Task: estimate the r²SCAN result for ScGaTi4Nb2O16 (P2).
Answer: mean atomic volume 10.7 Å³/atom

Task: estimate the r2SCAN+rVV10 result for Y3Au3Bi4 (I-43d).
Answer: mean atomic volume 25.5 Å³/atom

Task: estimate the HSE06+D3 result for Ag2ZnGeTe4 (Pc).
Answer: mean atomic volume 29.1 Å³/atom

Q: What does r2SCAN+U give for CrTaO4 (P2/m)?
A: The mean atomic volume is 11.6 Å³/atom.

Task: estimate the r²SCAN result for rutile-type vanadium difluoride.
Answer: mean atomic volume 12.4 Å³/atom
In the lab, VF2 (P42/mnm) shows a volume of 12.44 Å³/atom (diffraction).

Task: estimate the r²SCAN result for AgAuIn2S4 (I-4).
Answer: mean atomic volume 24.4 Å³/atom

Task: estimate the r²SCAN result for LiSi11B6 (Pmna).
Answer: mean atomic volume 15.2 Å³/atom

Task: estimate the r2SCANh result for Na3Li2Cu3Ti4O12 (C2/m).
Answer: mean atomic volume 10.7 Å³/atom

Task: estimate the HSE result for IrBeB (Pnma).
Answer: mean atomic volume 9.9 Å³/atom

Q: What does r2SCAN+U give for NiCr(BO3)2 (R-3)?
A: The mean atomic volume is 8.6 Å³/atom.

Q: What does optB86b-vdW give for LaMgSb2 (Pbcm)?
A: The mean atomic volume is 28.9 Å³/atom.

Q: What does GGA-PBEsol give for SiB6 (R-3m)?
A: The mean atomic volume is 9.2 Å³/atom.
Experiment gives SiB6 (Pm-3m) a volume of 10.06 Å³/atom (diffraction).

Q: What does GGA-PBEsol give for ScAsSe (P4/nmm)?
A: The mean atomic volume is 18.9 Å³/atom.

Q: What does GGA-PBEsol give for ScMgNiGa2Al10 (P4mm)?
A: The mean atomic volume is 16.3 Å³/atom.

Q: What does r²SCAN give for calcium monoaluminate (I-4)?
A: The mean atomic volume is 13.6 Å³/atom.
Experimentally, CaAl2O4 (P21/c) has a volume of 12.76 Å³/atom (diffraction).

Task: estimate the r2SCAN+U result for MgRh2TiO6 (R3).
Answer: mean atomic volume 10.4 Å³/atom

Task: estimate the GGA-PBEsol result for ordered AcMg0.5Cd1.5Al2 (P-4m2).
Answer: mean atomic volume 23.7 Å³/atom

Task: estimate the r²SCAN result for LiScGe (P-62m).
Answer: mean atomic volume 17.4 Å³/atom

Q: What does HSE give for CuBe30BSe32 (P-42m)?
A: The mean atomic volume is 17.1 Å³/atom.

Q: What does r2SCAN+rVV10 give for ordered WSe1.5S0.5 (P63/mmc)?
A: The mean atomic volume is 20.1 Å³/atom.

Task: estimate the r²SCAN result for YRh4B4 (P42/n).
Answer: mean atomic volume 12.4 Å³/atom
As measured, YRh4B4 (P42/nmc) has a volume of 11.59 Å³/atom (diffraction).

Q: What does r²SCAN give for Nb2V3Si (P63/mmc)?
A: The mean atomic volume is 14.7 Å³/atom.

Task: estimate the r2SCAN+rVV10 result for ZnGeSe3 (C2221).
Answer: mean atomic volume 24.7 Å³/atom

Q: What does r²SCAN give for Zr5Sn3O (P63/mcm)?
A: The mean atomic volume is 19.8 Å³/atom.

Q: What does r²SCAN give for BaInNb2O6 (Fm-3m)?
A: The mean atomic volume is 13.5 Å³/atom.

Q: What does r²SCAN give for CuAu2TaSe4 (P-42m)?
A: The mean atomic volume is 26.1 Å³/atom.

Task: estimate the r²SCAN result for Mg7Si2B10 (P-6m2).
Answer: mean atomic volume 11.2 Å³/atom

Q: What does r²SCAN give for C15 LaRh2 (Fd-3m)?
A: The mean atomic volume is 18.7 Å³/atom.
Measurements on LaRh2 (Fd-3m) find a volume of 18.49 Å³/atom (diffraction).

Q: What does r²SCAN give for HgPb (P63/mmc)?
A: The mean atomic volume is 28.2 Å³/atom.

Task: estimate the r²SCAN result for CoAl5(BO3)6 (P21/c).
Answer: mean atomic volume 7.9 Å³/atom

Task: estimate the r2SCAN+rVV10 result for RbCu3Se2 (R-3m).
Answer: mean atomic volume 22.2 Å³/atom

Task: estimate the r2SCAN+rVV10 result for B2 LiHg.
Answer: mean atomic volume 17.4 Å³/atom
When it is measured, the volume is 17.76 Å³/atom (diffraction).